| Crystal | Symmetry | Case | measured | Functional | Remark | Result |
|---|---|---|---|---|---|---|
| orthorhombic WVN₂ | Imm2, #44 | - | - | LAK | - | density of states within about 0.2 eV of the Fermi level 0.528 states/eV per atom; mean Fermi velocity 3.841 10⁵ m/s |
| spinel Co₂FeS₄ | - | - | - | MACE-MPA-0 (machine-learned potential) | without LO-TO splitting | highest zone-center phonon 370 cm-1 |
| NiSi2 | Fm-3m | - | - | MACE-MPA-0 (machine-learned potential) | - | shear modulus (Hill average) 49.86 GPa; Young's modulus (Hill average) 135.8 GPa; elastic constant C11 219.6 GPa; elastic constant C12 135.7 GPa; elastic constant C44 55.99 GPa |
| rhombohedral Al₂Ga₂In₃P₇ | R3m, #160 | ε_biax = +2.4% in the (101̄0) plane, all other strains zero | - | LDA | - | calculated smallest direct gap 0.633 eV |
| hexagonal ZnS | - | - | volume = 19.81 Å³/atom (diffraction) | SCAN | - | volume 19 Å³/atom |
| rhombohedral Mo₂Zr₃N₅ | R3̄m, #166 | - | - | PET-MAD-S 1.6 (machine-learned potential) | - | volume 11 Å³/atom |
| rhombohedral HfTi₂BaO₆ | R32, #155 | - | - | MACE-MPA-0 (machine-learned potential) | - | volume 12 Å³/atom |
| monoclinic InScYN₃ | C2/m, #12 | [010], [001] shear strain component = +2.25% | - | SevenNet-0 (machine-learned potential) | - | energy relative to the unstrained cell 1.836 meV/atom; shear stress 1.985 GPa |
| wurtzite BN | - | +2% strain applied along the [11̄00] axis | - | GGA-PBEsol | - | energy relative to the unstrained cell 6.654 meV/atom; uniaxial stress, positive in tension 17.77 GPa |
| TaVW2 | Pmmm | - | - | PET-MAD-S 1.6 (machine-learned potential) | - | bulk modulus 198 GPa |
| rhombohedral In₂S₃ | R3̄c, #167 | +0.8% (0001) biaxial strain | unstrained In2S3 (R-3c): volume = 21.83 Å³/atom (diffraction) | BLYP | - | volume 25 Å³/atom |
| monoclinic Nb₂AsP | Cc, #9 | - | - | MACE-MPA-0 (machine-learned potential) | without LO-TO splitting | highest zone-center phonon 293 cm-1 |